First-principles data

With HSE06, we obtain for cesium rubidium neptunium bromide (CsRbNpBr6) in P-31c a theoretical band gap of 2.95 eV.
With r2SCAN, we obtain for cesium thorium fluoride (Cs3ThF7) in Cm a theoretical band gap of 6.65 eV.
With HSE06, we obtain for C6H7NO2 in P-1 a theoretical band gap of 5.04 eV.
With HSE06, we obtain for MgGa2Te3Se in P1 a theoretical band gap of 2.37 eV.
With HSE06, we obtain for Ra2EuB6O12 in R-3 a theoretical band gap of 1.96 eV.
With HSE06, we obtain for barium cobalt titanium oxide (Ba4CoTi2O10) in Cmce a theoretical band gap of 3.12 eV.
Calculations on GaPO4 in R-3 with r2SCAN yield a theoretical band gap of 5.60 eV. Experiment gives GaPO4 (P3121) a band gap of 7.1 eV.
Calculations on Ba3Ni4As4 in Pmmm with r2SCAN yield a theoretical band gap of 0.00 eV.
With HSE06, we obtain for Sn2B2O5 in P1 a theoretical band gap of 3.18 eV.
With HSE06, we obtain for AgCuGa2Se4 in I-4 a theoretical band gap of 1.31 eV.
Calculations on lead bismuth neptunium oxide (PbBi2NpO8) in Cmmm with HSE06 yield a theoretical band gap of 0.00 eV.
With HSE06, we obtain for the Ta-Fe-Co-Sn compound TaFeCoSn in F-43m a theoretical band gap of 0.00 eV.